Compound  Symmetry  System  Method  Remark  Result  experiment
Li13N5Ni2  P-3m1, #164  -  r²SCAN  -  enthalpy of formation -0.43 eV per atom  -
NaAlTe2  I4/mcm  -  HSE06  -  calculated min. direct gap 2.06 eV  -
FeVSiO5  C2/c  -  r²SCAN  -  net spin moment 0.38 μ_B/atom  -
CrK2S2  Ibam, #72  -  r2SCANh  -  r²SCANh bandgap E_g 1.91 eV; r²SCANh direct–fundamental gap difference 0.00 eV  -
CoO2Rb  I-42d, #122  -  r2SCAN+U+rVV10  -  enthalpy of formation -1.38 eV per atom  -
Heusler Rh2MnGe  Fm-3m  -  PBE  -  cell volume per atom 14.0 Å³ per atom  -
CoMnRh2O6  R3  -  r2SCAN+U  -  cell volume per atom 10.3 Å³ per atom  -
CoHPY  P4/nmm, #129  -  r²SCAN  the magnetic order is undecided  maximum local magnetic moment 0.64 μB; magnetization 0.13 T; abs((N_↑ − N_↓)/(N_↑ + N_↓)) at E_F 34 %; min(E_non-FM) − E_FM 0.0 meV per magnetic atom  -
Li3CuTe2  I-42d  -  r²SCAN  -  D_calc 4.38 g/cm^3; cohesive energy (E_coh) 3.06 eV per atom  -
IrScY2  P21/c, #14  -  PBE  -  cell volume per atom 25.3 Å³ per atom  -
LiGaSi2O6  Ibam  temperature: 1200  PET-MAD, by classical dynamics at 300 K  -  linear thermal expansivity at 300 K by molecular dynamics using a universal machine-learned force field 6.5 ppm/°C  -
Rb2HfOF4  C2/m  -  r2SCAN+rVV10  -  net spin moment 0.00 μ_B/atom  -
La2RuSr  Pnma, #62  -  r²SCAN  -  cell volume per atom 35.1 Å³ per atom  -
BaCo2O4  P21, #4  -  r2SCAN+U  -  net spin moment 0.00 μ_B/atom  -
H2K2P  Imm2, #44  -  r2SCAN with spin-orbit coupling  -  r2SCAN+SOC band gap 1.43 eV  -
ThCoP  P63/mmc  no spin  r²SCAN  -  calculated VBM–CBM gap 0.00 eV  -
Ba3Mo2Nb2O13  I4/mmm, #139  -  r²SCAN  -  enthalpy of formation -2.78 eV per atom  -
tetragonal SeTl  I4/mcm, #140  -  r2SCAN+rVV10  -  modulus of elasticity in shear 15 GPa; modulus of elasticity in tension 39 GPa  -
Fe6NiRh  P4/mmm, #123  -  r²SCAN  -  D_calc 8.52 g/cm^3; E_compound − E_competing phases 23 meV per atom; cohesive energy (E_coh) 4.85 eV per atom; density of states at the Fermi level 0.49 per eV per atom  -
HfK2MgSe4  P2/m, #10  -  r2SCAN+rVV10  -  energy to release solid Se 2.36 eV per Se atom; mass of selenium liberated in step 1 relative to initial sample mass 13.2 %  -
LaCu2B2C  I4/mmm  -  r²SCAN  -  cell volume per atom 12.6 Å³ per atom  -
Br2NbSe2  P-1, #2  -  PBE  -  cell volume per atom 31.0 Å³ per atom  volume 26.08 Å³/atom (293 K, diffraction)
RuP4  P21/c  -  r²SCAN  -  D_calc 4.75 g/cm^3; E_compound − E_competing phases 7 meV per atom; cohesive energy (E_coh) 4.49 eV per atom  RuP4 (r (CdP4 type), P21/c): density 4.86 g/cm³ (298 K, X-ray density)
Sr2ScAlO5  Ima2  -  r²SCAN  -  enthalpy of formation -3.40 eV per atom  -